Benchmark for C44H28 (P-1)

Band gap: calculated: SCC-DFTB+LJ (tight binding) 1.36 eV; LDA 0.72 eV; SCAN+rVV10 0.60 eV; r2SCAN+D4 0.65 eV; r2SCAN+rVV10 1.08 eV; HISS 1.33 eV; HSE06+D3 1.26 eV | measured: 1.84 eV (optical gap, single crystal, 20 K, transmission EELS)
Volume: calculated: HSE06+D3 9.339 Å³/atom; SCAN+rVV10 8.852 Å³/atom; SevenNet-0+D3(BJ) (machine-learned potential) 8.837 Å³/atom; r2SCAN+rVV10 9.44 Å³/atom; r2SCAN+D4 9.097 Å³/atom | measured: 9.61 Å³/atom (103 K, diffraction); 9.94 Å³/atom (200 K, diffraction)